Simulation summary

Crystal & Space group & System & Method & Result & experiment \\
\hline
Mo3Ta3W & R3m & (0001) plane strained biaxially by -1.5% & DFT-PBEsol & lattice constant a 4.433 Å; lattice constant c 19.80 Å; density 15.00 g/cm³; mean distance to the nearest neighbour 2.709 Å; shortest distance from Mo to its first shell of neighbours 2.700 Å; longest distance from Mo to its first shell of neighbours 2.815 Å & - \\
Pb3SSeTe & P3m1 & - & DFT (LDA) & lattice constant a 4.301 Å; lattice constant c 10.53 Å; density 8.465 g/cm³; mean distance to the nearest neighbour 2.998 Å & - \\
AgAl5Cu4 & C2/m & - & DFT-r2SCAN & lattice constant a 12.25 Å; lattice constant b 4.062 Å; lattice constant c 7.041 Å; density 5.706 g/cm³; mean distance to the nearest neighbour 2.480 Å; β of the conventional cell 124.4 ° & - \\
KNi2Se2 & I4/mmm & - & DFT-PBEsol & lattice constant a 3.872 Å; lattice constant c 12.80 Å; density 5.440 g/cm³; mean distance to the nearest neighbour 2.539 Å; shortest distance from Ni to its first shell of neighbours 2.344 Å; longest distance from Ni to its first shell of neighbours 2.344 Å & a = 3.904, c = 13.443 Å (diffraction) \\
AsNb3P2 & Cm & - & DFT-PBEsol & lattice constant a 11.87 Å; lattice constant b 3.356 Å; lattice constant c 10.09 Å; density 7.160 g/cm³; mean distance to the nearest neighbour 2.528 Å; β of the conventional cell 106.4 ° & - \\
ordered Sr0.5Ca0.5RuO3 & P4/mmm & at p = 8 GPa & DFT-PBEsol & lattice constant a 3.843 Å; lattice constant c 7.683 Å; density 6.231 g/cm³; mean distance to the nearest neighbour 2.074 Å & - \\
ordered CoCuAl0.5Ga0.5As & Pm & (100) plane strained biaxially by +1.2% & DFT-PBE & lattice constant a 5.686 Å; lattice constant b 3.384 Å; lattice constant c 5.927 Å; density 7.157 g/cm³; mean distance to the nearest neighbour 2.361 Å; shortest distance from Ga to its first shell of neighbours 2.386 Å & - \\
PdPtSi & Pm & (001) plane strained biaxially by +0.75% & DFT-PBEsol & lattice constant a 6.436 Å; lattice constant b 3.546 Å; lattice constant c 6.434 Å; density 12.87 g/cm³; mean distance to the nearest neighbour 2.436 Å; shortest distance from Pt to its first shell of neighbours 2.376 Å & - \\
AgAl2Co & P4/mmm & ISPIN = 1 & DFT-PBEsol & lattice constant a 2.842 Å; lattice constant c 6.729 Å; density 6.745 g/cm³; mean distance to the nearest neighbour 2.539 Å & - \\
BaSn2PAs & P4mm & - & DFT-r2SCAN & lattice constant a 5.156 Å; lattice constant c 6.414 Å; density 4.680 g/cm³; mean distance to the nearest neighbour 2.794 Å; shortest distance from Ba to its first shell of neighbours 3.098 Å; longest distance from Ba to its first shell of neighbours 3.316 Å & - \\
SnCdO2 & P4mm & - & rev-vdW-DF2 & lattice constant a 4.006 Å; lattice constant c 14.06 Å; density 5.809 g/cm³; mean distance to the nearest neighbour 2.227 Å; shortest distance from Cd to its first shell of neighbours 2.165 Å; longest distance from Cd to its first shell of neighbours 2.256 Å & - \\
ordered Hg0.5Cd0.5Se & P3m1 & at p = 1 GPa & DFT-PBE & lattice constant a 4.373 Å; lattice constant c 7.143 Å; density 6.610 g/cm³; mean distance to the nearest neighbour 2.672 Å; shortest distance from Cd to its first shell of neighbours 2.665 Å; longest distance from Cd to its first shell of neighbours 2.671 Å & - \\
S8Sn3Ti & R-3m & [11-20] axis strained uniaxially by +1% & DFT-PBEsol & lattice constant a 7.316 Å; lattice constant c 17.19 Å; density 4.103 g/cm³; mean distance to the nearest neighbour 2.496 Å; shortest distance from Ti to its first shell of neighbours 2.444 Å; longest distance from Ti to its first shell of neighbours 2.451 Å & - \\
AsCd2F & R3m & at p = 2 GPa & DFT-PBE & lattice constant a 4.500 Å; lattice constant c 13.40 Å; density 6.755 g/cm³; mean distance to the nearest neighbour 2.514 Å & - \\
AgCl2Li & R-3m & [0001] axis strained uniaxially by -3% & DFT-r2SCAN & lattice constant a 3.797 Å; lattice constant c 18.37 Å; density 4.034 g/cm³; mean distance to the nearest neighbour 2.637 Å; shortest distance from Ag to its first shell of neighbours 2.755 Å; longest distance from Ag to its first shell of neighbours 2.755 Å & - \\
ordered In0.5Ga0.5P & P3m1 & (0001) plane strained biaxially by -1.6% & DFT-PBE & lattice constant a 3.977 Å; lattice constant c 6.723 Å; density 4.445 g/cm³; mean distance to the nearest neighbour 2.422 Å; shortest distance from P to its first shell of neighbours 2.381 Å; longest distance from P to its first shell of neighbours 2.574 Å & - \\